Compound, Symmetry, Case, observed, Method, Remark, Result
Os2TiGe, Fm-3m, -, -, r²SCAN, -, formation energy per atom -0.43 eV atom⁻¹
nickel digermanide, Fm-3m, dilute As solute, -, r²SCAN, -, enthalpy of solution of As substituting for Ge 0.16 eV; solution energy of As on the Ge site at saturation 0.31 eV; change in supercell volume on replacing one germanium atom with arsenic 2.0 Å^3
LaPd3Al2, P6/mmm, -, -, "r²SCAN, harmonic", -, "lowest zone-center optical phonon frequency from r2SCAN (imaginary modes shown as negative) -26 cm⁻¹; highest Γ-point phonon frequency without LO-TO splitting (r2SCAN) 331 cm⁻¹; lowest cell-doubling phonon frequency (r2SCAN, negative if imaginary) -44 cm⁻¹; max. imag. phonon freq. (r2SCAN, listed as negative, 0 if none) -44 cm⁻¹; phonon cutoff frequency from r2SCAN 352 cm⁻¹"
CsGa(NH2)F3(010), P212121, -, -, r²SCAN, -, surface energy γ 0.16 J m-2
Al7GeW12O48, P1, -, -, r²SCAN, -, average volume per atom 15.4 Å^3/atom
TiVGaC, Pnma, -, -, r²SCAN, -, modulus of rigidity (G) 119 GPa; Young's modulus E 289 GPa
MgBeSi2P4, I-4, -, -, HSE06 with spin-orbit coupling, -, "ΔE_g (smallest vertical gap minus band gap, HSE06 with SOC) 0.00 eV; HSE06 band gap reduction due to spin-orbit coupling 0.02 eV"
Mg7Be8Al2Si15P32, P-4, -, -, LAK, -, net magnetization 0.00 μ_B/atom
Rb8HBr4F3, R-3m, -, -, r²SCAN+rVV10, -, average volume per atom 30.3 Å^3/atom
Ga2GeO5, Pnnm, -, -, r²SCAN, -, bulk modulus K 132 GPa
boron monoselenide, R3m, -, -, vdW-DF-cx, -, average volume per atom 16.2 Å^3/atom
Mn2AlSiAs4, I-4, -, -, r²SCAN, -, average volume per atom 23.0 Å^3/atom
Sr4MgZnPt6F36, P1, -, -, r²SCAN0, -, computed band gap 5.96 eV
strontium thioindate, Fddd, -, volume 25.66 Å³/atom (diffraction), r²SCAN, -, average volume per atom 26.3 Å^3/atom
Ru2AsP, P21/m, -, -, r²SCAN+rVV10, -, formation energy per atom -0.47 eV atom⁻¹
CsNbTeO6, Imma, neutral oxygen vacancy (V(O)), -, GGA-PBEsol, -, vacancy-induced change in total magnetic moment 0.00 μ_B
Ti4ON(01-12), P-3m1, -, -, r²SCAN, -, vacuum work function 3.86 eV
cadmium germanium nitride(100), Pna21, against: water, -, band alignment in G0W0 (on r²SCAN's bands), -, G₀W₀ ionisation potential (IP) 6.83 eV; conduction-band margin for H₂ generation at pH 7 from one-shot GW -0.46 eV; limiting driving force for water splitting at pH 7 on the most stable surface (G0W0) -0.46 eV
RbKTi4W10Bi2, P4mm, -, -, r²SCAN+rVV10, -, bulk modulus K 46 GPa
BeSi4O9, P-1, -, -, a search for surface states (r²SCAN), may differ on a face or cut of like energy, computed part of the energy gap E_g taken up by surface states 0.08 eV; computed extension of filled surface states into the gap from the valence band edge 0.00 eV; computed band gap narrowing due to unoccupied surface states 0.08 eV
Li2Sr2ScGaN4, P21, -, -, r²SCAN, -, ρ 4.30 g cm⁻³; decomposition energy ΔE_d (compound minus competing phases) 34 meV/atom; E_coh 4.26 eV atom⁻¹
Fe4Pt3Au, I4/mmm, -, -, r²SCAN, -, net magnetization 1.75 μ_B/atom
Ag4VWO8, F-43m, -, -, r²SCAN, -, ρ 6.92 g cm⁻³; decomposition energy ΔE_d (compound minus competing phases) 60 meV/atom; E_coh 4.70 eV atom⁻¹; Fermi-level density of states 0.57 per eV per atom
Ca3LaN3(0001), P63/mmc, -, -, r²SCAN, may be polar, surface energy γ 0.84 J m-2
CsRbWMo2Tc3Sb3Se3, P21/m, -, -, r²SCAN+rVV10, -, bulk modulus K 34 GPa
Sc2ZrN3, P-3m1, -, -, r²SCAN, -, surface energy γ of the lowest-energy face in its most stable termination 1.47 J m-2; electron work function for the energetically most favorable surface orientation and termination 2.15 eV
MgFe3Ge2O8, R-3m, -, -, r²SCAN+U, -, ρ 5.23 g cm⁻³; decomposition energy ΔE_d (compound minus competing phases) -3 meV/atom
Al14P8Te9(101), P21, -, -, r²SCAN, perhaps lowered by a distortion, surface energy γ 0.39 J m-2
KBa3Hf2TaO10, P4/mmm, -, -, r²SCAN, -, area-weighted mean surface energy from the Wulff construction 0.65 J m-2; dominant facet family's share of the equilibrium crystal shape (ECS) area 62 %; particle flatness (Wulff model) 3.04; elongation of the equilibrium morphology 1; E_f of a 5 nm nanoparticle -3.254 eV atom⁻¹
ScAl3C3, Pnma, -, -, SCAN, -, formation energy per atom -0.50 eV atom⁻¹
CaPdPb2, Cmcm, -, -, r²SCAN, -, computed band gap 0.00 eV
Ca9As2S6, P-31m, -, -, HSE06, -, computed band gap 1.07 eV